First-principles data

| Compound | Symmetry | System | measured | Theory | Average volume per atom [Å3/atom] |
|---|---|---|---|---|---|
| VP (vanadium phosphide) | No. 63 | - | VP (P63/mmc): volume = 13.62 Å³/atom (diffraction) | DFT (PBEsol) | 12.3 |
| AlIn$_{2}$P$_{2}$As | No. 156 | - | - | DFT (r2SCAN) | 24.8 |
| LiYSe$_{2}$ (lithium yttrium selenide) | No. 123 | - | - | DFT (PBEsol) | 22.3 |
| Sr2NiAl | R3m | - | - | r2SCAN+rVV10 | 32.1 |
| NiAs-type AlAs | No. 194 | -2.4% biaxial strain parallel to (0001) | unstrained AlAs (F-43m): volume = 22.67 Å³/atom (diffraction) | optB88-vdW | 18.6 |
| InBAl$_{3}$Sb$_{5}$ | No. 44 | - | - | r2SCAN+SOC | 28.1 |
| CaZnO$_{2}$ (calcium zinc oxide) | No. 123 | - | - | rigid-ion Morse (force field) | 11.8 |
| PtPdNi$_{2}$ intermetallic | No. 65 | - | - | DFT (PBEsol) | 12.7 |